Ag2Li3F5 [Immm, #71] (-1.6% (001) biaxial strain) was studied in PET-MAD-S 1.6 (machine-learned potential), where its volume equals 10.4 Å³ per atom.
Within SevenNet-l3i5 (machine-learned potential), Ca3In2 [P4/mbm] is found to have a volume of 32.1 Å³ per atom.
When Rh (Fm-3m) at ambient pressure is measured, the volume is 13.75 Å³/atom (diffraction). hcp metallic rhodium (at 6 gigapascals) was studied in r2SCAN, where its volume equals 13.5 Å³ per atom.
Al3GaSb4 [I-42m, #121] was studied in MACE-MPA-0 (machine-learned potential), where its volume equals 29.9 Å³ per atom.
Within SevenNet-0 (machine-learned potential), TaGeSi [I4mm, #107] is found to have a volume of 15.9 Å³ per atom.
Within PBE+D3(BJ), Mo2Hf2Se5Te3 [P3m1, #156] is found to have a volume of 23.3 Å³ per atom.
In the lab, unstrained PbSe (Fm-3m) shows a volume of 28.45 Å³/atom (120 K, diffraction). Within PBE, rock-salt PbSe [Fm-3m] (+0.8% biaxial strain in the (001) plane) is found to have a volume of 30.4 Å³ per atom.
Within MACE-MPA-0 (machine-learned potential), Nb2AsP [Cc] is found to have a volume of 16.5 Å³ per atom.
Within PBEsol, Al3Ta2N3O4 [I-4m2] is found to have a volume of 11.7 Å³ per atom.
Within LDA, ZnSbPO [P4/nmm, #129] (at 3 gigapascals) is found to have a volume of 15.1 Å³ per atom.
In experiments on SnS (Pnma), the volume is 24.19 Å³/atom (diffraction). alpha-SnS [Pnma] was studied in optB88-vdW, where its volume equals 25.2 Å³ per atom.
PZT 50/50 [P4mm, #99] (-2% (100) biaxial strain) was studied in rev-vdW-DF2, where its volume equals 13.5 Å³ per atom.